1. Ta2Nb5C7 (space group C2/m), C2/m order with 38% unlike pairs: TPSS average DOS within approximately ±0.4 eV of the Fermi level 0.343 states/eV per atom
2. trigonal ordered ScTe0.5Se0.5 (space group P3m1): optB88-vdW mean atomic volume 25.3 Å3/atom
3. cubic Cu1 I6 K2 Y1 (space group Fm-3m): PBE mean atomic volume 41.1 Å3/atom
4. α-Zn3P2 (space group P42/nmc): r2SCAN mean atomic volume 18.3 Å3/atom [expt.: volume 18.59 Å³/atom (diffraction)]